Calculated properties

* tetragonal W7 Zr1 in P4/mmm, No. 123, spin-orbit: if heavy: the bands' velocities (r²SCAN, with PBEsol's spin-orbit correction) r2SCAN plasma energy including any spin-orbit correction 5.78 eV
* trigonal N3 Sc1 Ti2 in P-3m1, No. 164, double counting: following, bands: r2scan, kelvin: 600, wavelength: 5000: r²SCAN+DMFT at 600 K with no U on the anions energy gap of the paramagnetic phase in the DMFT optical-response calculation 0.0 eV, reflectivity at 5000 nm (DMFT) 95 %, DMFT absorption coefficient at 5000 nm 52.2 per μm, ∫σ_DMFT(ω)dω/∫σ_band(ω)dω for ħω below 0.5 eV 97 %, solar absorptance α_s of a planar surface (DMFT) 38.8 %, light transmittance τ_v (metal film, thickness 10 nm, DMFT) 74 %
* orthorhombic As2 Ga1 K2 Li1 in Cmce, No. 64: DFT-r2SCAN atomic volume 24.7 Å3/atom; vs lab value: volume 24.63 Å³/atom (diffraction)
* rhombohedral Ga3 In1 O6 in R3, No. 146, temperature: 900, bands: hse06, carriers: electrons, doping: 19: AMSET without the carriers' screening of phonons (r²SCAN's bands fitted to HSE06's, with spin-orbit coupling) Seebeck coefficient calculated with AMSET at 900 K and an electron concentration of 10¹⁹ cm⁻³ -240 μV/K, n-type PF_max at 900 K calculated with AMSET 2.6 μW/(cm K²), AMSET power factor at 900 K and optimal electron doping along the most favourable axis 2.7 μW/(cm K²), best-to-worst-axis S²σ ratio at 900 K from AMSET, at the electron concentration that maximizes the best-axis S²σ 1.0, ZT at optimal n-type doping (T = 900 K, assumed κ_L) 0.19
* orthorhombic La1 Pd1 Si2 in Cmcm, No. 63: linear response in r²SCAN EPC constant λ 0.434
* MgCuAs in Pnma, (013) surface: DFT-r2SCAN surface energy per unit area 0.77 J/m2
* monoclinic I4 Sn1 Sr1 in C2/m, No. 12: phonons at Γ and the response to a field (r²SCAN+rVV10) static dielectric constant used in AMSET 18.5, effective polar optical phonon energy ħω_po 15 meV
* tetragonal Ag2 Be1 Ge1 S4 in I-4, No. 82: AMSET (on HSE06's bands) μ_n (photodiode) 224.6 cm²/Vs, photodiode hole mobility μ_h 15.1 cm²/Vs